{"compound": "Ca2MgPAs", "space_group": "Cmc21", "method": "PET-OMat-S (machine-learned potential)", "volume [Å³ per atom]": 25}
{"compound": "Hf3TiN4", "space_group": "Cmmm", "method": "vdW-DF3-opt1", "volume [Å³ per atom]": 11}
{"compound": "Ba2 S3 Sr1", "space_group": "P-3m1", "method": "WC", "volume [Å³ per atom]": 30}
{"compound": "L12 HfPt3", "method": "r2SCAN meta-GGA", "volume [Å³ per atom]": 16, "measured": "HfPt3 (P63/mmc): volume = 15.83 Å³/atom (diffraction)"}
{"compound": "Mo2 Te6 Zr1", "space_group": "P-31m", "method": "r²SCAN+rVV10", "volume [Å³ per atom]": 27}
{"compound": "Mo2 Se8 Zr1", "space_group": "C2/m", "method": "r²SCAN+D3(BJ)", "volume [Å³ per atom]": 25}
{"compound": "Ga2 La3 Zn1", "space_group": "P4/mmm", "method": "r2SCAN meta-GGA", "volume [Å³ per atom]": 27}
{"compound": "magnesium metastannate", "space_group": "Pm-3m", "method": "DFT (PBEsol)", "volume [Å³ per atom]": 13}
{"compound": "Rb2MgGeO4", "space_group": "I-4", "method": "DFT (PBEsol)", "volume [Å³ per atom]": 17}
{"compound": "Au5 Mn1", "space_group": "Cmmm", "method": "HSE06 hybrid DFT", "volume [Å³ per atom]": 17}
{"compound": "La1 N1 Zn1", "space_group": "P42/mmc", "method": "DFT (PBEsol)", "volume [Å³ per atom]": 18}
{"compound": "ordered Cd0.25Hg0.5Zn0.25S", "space_group": "Cm", "method": "DFT-LDA", "volume [Å³ per atom]": 23}
{"compound": "MgTiRhGa", "space_group": "F-43m", "method": "DFT (PBEsol)", "volume [Å³ per atom]": 15}
{"compound": "BaBi2Al2O7", "space_group": "R32", "system": "+1.5% biaxial strain in the (0001) plane", "method": "DFT (PBEsol)", "volume [Å³ per atom]": 18}
{"compound": "ordered Cd2Sn0.5Si0.5O4", "space_group": "I-4", "method": "r2SCAN meta-GGA", "volume [Å³ per atom]": 15}
{"compound": "HfAl2Si", "space_group": "I4/mmm", "method": "HSE06 hybrid DFT", "volume [Å³ per atom]": 16}